| Formula | Space group | System | measured | Theory | Result |
|---|---|---|---|---|---|
| W7Co6 | R-3m, No. 166 | +2.4% isotropic strain within the (10-10) plane | - | r2SCAN | length of lattice vector a 4.728 Å; c-axis length 26.36 Å; crystal density 15.68 g/cc; mean nearest-neighbour distance 2.480 Å; shortest bond length from Co to its first coordination sphere 2.321 Å; longest Co–neighbour distance in the first coordination sphere 2.988 Å |
| BaSrMnO4 | I4mm | - | - | HSE06 | length of lattice vector a 3.844 Å; c-axis length 12.92 Å; crystal density 5.982 g/cc; mean nearest-neighbour distance 2.114 Å |
| Gd2NiZn3 | Pmm2, No. 25 | - | - | PBEsol | length of lattice vector a 3.471 Å; b-axis lattice constant 4.343 Å; c-axis length 7.511 Å; crystal density 8.350 g/cc; mean nearest-neighbour distance 2.636 Å; shortest bond length from Ni to its first coordination sphere 2.494 Å |
| TaNbO5 | Pm | at 5 GPa | - | r2SCAN | length of lattice vector a 3.813 Å; b-axis lattice constant 3.830 Å; c-axis length 6.749 Å; crystal density 6.204 g/cc; mean nearest-neighbour distance 1.909 Å; shortest bond length from Nb to its first coordination sphere 1.861 Å |
| AgNCO | P21/m, No. 11 | - | a = 5.474, b = 6.378, c = 3.417 Å (neutron powder diffraction, on the paper's own axes), density 4.09 g/cm³ (cyanate) | r2SCAN+D3(BJ) | length of lattice vector a 3.286 Å; b-axis lattice constant 6.137 Å; c-axis length 5.596 Å; crystal density 4.416 g/cc; mean nearest-neighbour distance 1.425 Å; β angle of the conventional unit cell 92.70 ° |
| calcite-type iron borate | R-3c, No. 167 | - | a = 4.628, c = 14.488 Å (calcite type, 298 K, X-ray powder diffraction), density 4.28 g/cm³ (trigonal, 298 K, X-ray density) | r2SCAN | length of lattice vector a 4.625 Å; c-axis length 14.45 Å; crystal density 4.269 g/cc; mean nearest-neighbour distance 1.509 Å; shortest bond length from Fe to its first coordination sphere 2.025 Å; longest Fe–neighbour distance in the first coordination sphere 2.025 Å |
| indium monoselenide | I4/mmm, No. 139 | - | InSe (phase not stated): density 5.55 g/cm³ | r2SCAN | length of lattice vector a 4.174 Å; c-axis length 11.51 Å; crystal density 6.419 g/cc; mean nearest-neighbour distance 2.648 Å; shortest bond length from In to its first coordination sphere 2.648 Å; longest In–neighbour distance in the first coordination sphere 2.965 Å |
| Ca2PN3 | Cmce, No. 64 | - | a = 5.191, b = 10.316, c = 11.289 Å (powder X-ray diffraction, on the paper's own axes) | r2SCAN | length of lattice vector a 5.184 Å; b-axis lattice constant 10.32 Å; c-axis length 11.27 Å; crystal density 3.374 g/cc; mean nearest-neighbour distance 1.903 Å |
| Ba3HfMn2O9 | P-3m1 | - | - | r2SCAN | length of lattice vector a 5.626 Å; c-axis length 6.905 Å; crystal density 7.407 g/cc; mean nearest-neighbour distance 2.112 Å; shortest bond length from Ba to its first coordination sphere 2.757 Å; longest Ba–neighbour distance in the first coordination sphere 2.888 Å |
| Co5Al6 | Immm, No. 71 | - | - | r2SCAN | length of lattice vector a 4.002 Å; b-axis lattice constant 5.564 Å; c-axis length 11.98 Å; crystal density 5.682 g/cc; mean nearest-neighbour distance 2.425 Å |
| As2S2Se | R-3m, No. 166 | +0.75% isotropic strain within the (0001) plane | - | HSE06+D3 | length of lattice vector a 3.663 Å; c-axis length 27.56 Å; crystal density 4.558 g/cc; mean nearest-neighbour distance 2.541 Å; shortest bond length from As to its first coordination sphere 2.486 Å; longest As–neighbour distance in the first coordination sphere 2.763 Å |
| WTiCSi | R3m, No. 160 | - | - | r2SCAN | length of lattice vector a 3.074 Å; c-axis length 19.16 Å; crystal density 8.636 g/cc; mean nearest-neighbour distance 2.244 Å |
| Au7AgCuSn3 | Imm2, No. 44 | - | - | r2SCAN | length of lattice vector a 4.203 Å; b-axis lattice constant 4.236 Å; c-axis length 24.90 Å; crystal density 14.28 g/cc; mean nearest-neighbour distance 2.918 Å; shortest bond length from Cu to its first coordination sphere 2.837 Å |
| Ir6NiRu | Cmmm, No. 65 | +2.4% isotropic strain within the (001) plane | - | r2SCAN | length of lattice vector a 5.518 Å; b-axis lattice constant 7.798 Å; c-axis length 5.309 Å; crystal density 19.09 g/cc; mean nearest-neighbour distance 2.648 Å; shortest bond length from Ru to its first coordination sphere 2.655 Å |
| CoRuCu10 | Cm, No. 8 | Cm-type ordering | - | PBEsol | length of lattice vector a 4.967 Å; b-axis lattice constant 8.362 Å; c-axis length 6.743 Å; crystal density 9.591 g/cc; mean nearest-neighbour distance 2.479 Å |
| Ta3Pd | Cmmm, No. 65 | 8 GPa | - | r2SCAN | length of lattice vector a 3.417 Å; b-axis lattice constant 4.386 Å; c-axis length 8.798 Å; crystal density 16.35 g/cc; mean nearest-neighbour distance 2.734 Å |